First-principles data

According to vdW-DF-C09, HgMo4Pb (C2/m) (at 6 gigapascals) has a density of states at the Fermi energy of 0.679 states/eV per atom.

According to DFT-PBEsol, PbSeSnTe (P4/mmm) (+3% axial strain in the [001] direction) has an atomic volume of 30.7 Å^3/atom.

At the r2SCAN+D3(BJ) level, Bi6Se2Te7 (C2/m) shows a hole effective mass (harmonic mean over directions) of 0.204 m₀.

According to PBE+rVV10L, Sr3CrN3 (P63/m) (+3% uniaxial strain along [1-100]) has a density of states within about 0.4 eV of the Fermi energy of 0.259 states/eV per atom.

At the PBE+U level, Cr2O7Si2 (C2/m) shows an atomic volume of 10.9 Å^3/atom.

According to PET-OMat-S (machine-learned potential), NiAs-type CrSb (-1% axial strain in the [11-20] direction) has an E_strain of 0.537 meV/atom and a uniaxial tensile stress (negative in compression) of -0.856 GPa.

According to HSE06@PBE, AlGaIn2S6 (P-6m2) (at 4 gigapascals) has a computed lowest direct bandgap of 1.627 eV.

According to PET-OMAD-S (machine-learned potential), Ge5Si (P-3m1) has a lowest zone-centre optic mode frequency (negative when imaginary) of 40.90 cm-1.

Experiment gives YZn (Pm-3m) a formation enthalpy of -89.79 kJ/mol, or -0.4653 eV/atom (powder, 298 K, zinc vapour pressure by dew point). At the DFT-r2SCAN level, B2 YZn (Pm-3m) shows a ΔHf of -0.41 eV/atom.

At the DFT-PBE level, MoPtS4 (P-3m1) shows a computed band gap of 0.00 eV.

According to WC, AsB2Sb (P-4m2) (biaxial ε∥ = -2%, (001) plane) has a computed band gap of 0.68 eV.

At the revPBE level, WPdSi (I4mm) shows a computed band gap of 0.00 eV.

According to DFT-PBE, Ca3I3P (Pm-3m) has an effective mass of electrons of 0.38 m₀.

At the DFT-r2SCAN level, CoPd3Cu2Sn6 (P-3m1) (-2% uniaxial strain along [0001]) shows an atomic volume of 18.9 Å^3/atom.

When ZrO2 (monoclinic, P21/c) is measured, the highest zone-centre phonon is 753 cm⁻¹ (powder, Raman spectroscopy). According to PET-MAD-S 1.6 (machine-learned potential), cubic ZrO2 (Fm-3m) (remark: without LO-TO splitting) has a maximum zone-center phonon frequency (no LO-TO splitting) of 576 cm-1.

At the DFT-PBE level, perovskite CaCl3Cs shows a lowest zone-centre optic mode frequency (negative when imaginary) of 41.78 cm-1.